Simulation summary

Calculations on Mn2VF6 in P42/mnm with r²SCAN+U yield a high-frequency edge of the phonon DOS of 511 cm⁻¹, an ωLO,max at Γ of 511 cm⁻¹, an average phonon frequency ⟨ω⟩ of 256 cm⁻¹, a Debye temperature from the mean lattice vibrational frequency of 491 K, a max. phononic bandgap width of 0 cm⁻¹ and a vibrational energy at 0 K of 47.6 meV per atom.
Calculations on electrons in SrAg2GeS4 in I222 with HSE06 + spin-orbit coupling yield a Seebeck coefficient (1e+18 cm⁻³ doping, 900 K) of -497 uV/K, a Seebeck coefficient (1e+19 cm⁻³ doping, 900 K) of -304 uV/K and a Seebeck coefficient (1e+20 cm⁻³ doping, 900 K) of -152 uV/K.
With r²SCAN+U, we obtain for rhodochrosite (MnCO3) (remark: without LO-TO splitting) a highest phonon wavenumber at q = 0 (without LO–TO splitting) of 1425 cm⁻¹. Experimentally, it has a highest zone-centre phonon of 1414 cm⁻¹ (single crystal, Raman).
Calculations on N 1s core electrons in Sr6GaN5 in P63/mcm, #193 with DFT-HSE06 yield a binding energy EB (E_VBM = 0) of 393.65 eV.